Formula; Symmetry; Method; Result; experiment
Tl2GeCl6; Fm-3m; perturbation theory for phonon-assisted absorption (PBEsol, moved to HSE06's band edges); "absorption coefficient for phonon-assisted transitions just above the energy gap 139.2 per cm; phonon-assisted α(ħω = Eg + 0.2 eV, T = 10 K) 26.2 per cm"; -
HfMo2O8; Pmn21; HSE06; calculated bandgap energy 4.78 eV; -
Zr2AsP; P63/mmc; r²SCAN; V/N 19.5 Å3/atom; -
Na5Ca2LaN2; P3m1; vdW-DF-cx; V/N 29.0 Å3/atom; -
B3N3H2; P21/m; r2SCAN+rVV10; bulk modulus K 55 GPa; -
TiMo2C3; R-3m; r²SCAN; heat of formation -0.43 eV atom⁻¹; -
BeKSb; P63/mmc; HSE06; calculated bandgap energy 1.41 eV; -
PdScHo(012) surface; Pnma; r²SCAN; WF 3.28 eV; -
dicalcium nitride; R-3m; r²SCAN; "minimum over directions of the r2SCAN phonon-limited resistivity ρ at 300 K 6.71 micro-ohm cm; resistivity ratio of the least conductive to the most conductive direction at the r2SCAN level 21.31; r2SCAN electron-phonon resistivity at 77 K in the Ziman approximation 0.88 micro-ohm cm; r2SCAN relative temperature coefficient of the electron-phonon resistivity, d(ln ρ)/dT, at 300 K 0.410 % per K; Drude relaxation time at 300 K (r2SCAN) 62.6 fs; ħω_p (r²SCAN) 2.82 eV"; plasma energy = 2.78 eV (Drude-Lorentz fit to reflectivity)
InSb2Se4Cl; C2/m; r2SCAN, of the electrons alone, at long wavelengths; "real part of the refractive index 3.188; birefringence 0.997"; -
ReO3-type uranium trioxide; -; r²SCAN; bulk modulus K 162 GPa; -
MoTl2S4; Pnma; r2SCAN+rVV10; heat of formation -0.57 eV atom⁻¹; -